First-principles data

Rb5LiSbAs in R3m, on the lattice of K5LiSbAs by HSE06 → computed band gap 1.28 eV
Cd3Ge5Se2Te6 in Cm by PBEsol → computed band gap 0.00 eV
CrPt6Bi in P4/mmm by PBEsol+DMFT → computed band gap 0.00 eV
LaSH in P-6m2 by GW (G0W0 from HSE06) → computed band gap 3.31 eV
Pb4GeSe3Te2 in R-3m, on the lattice of Pb4SnSe3Te2 by HSE06 → computed band gap 0.80 eV
Cs3SbO4 in Imm2, on the lattice of Cs3BiO4 by r2SCAN → computed band gap 3.31 eV
scandium phosphate in Cmcm by SCAN → computed band gap 4.00 eV; vs expt.: ScPO4 (I41/amd): optical gap = 7.0 eV (single crystal, excitonic)
NbMnIrAl in F-43m by OFR2 → computed band gap 0.00 eV
FrRb2VTe4 in I-42m by LAK → computed band gap 1.03 eV
octafluoronaphthalene (C10F8) by HSE06+D3(BJ) → computed band gap 4.07 eV
TaNb3B4 in Pm-3m by HSE06 → computed band gap 0.00 eV
Nb3Mn5Co3Zn in P3m1, -1.5% uniaxial strain along [0001] by PBEsol+DMFT → computed band gap 0.00 eV
Sc4Si2N in I4/mmm by HSE06 → computed band gap 0.00 eV
Ba2Zn2PSbO in Cm by HSE06 → computed band gap 1.07 eV
In3GaAs3Bi in Cm by r2SCAN+D3(BJ) → computed band gap 0.00 eV
InGaAl3Sb5 in R3m, +3% biaxial strain in the (0001) plane by vdW-DF (remark: doubtful: the gap is so narrow that the bands may be crossed or inverted) → computed band gap 0.02 eV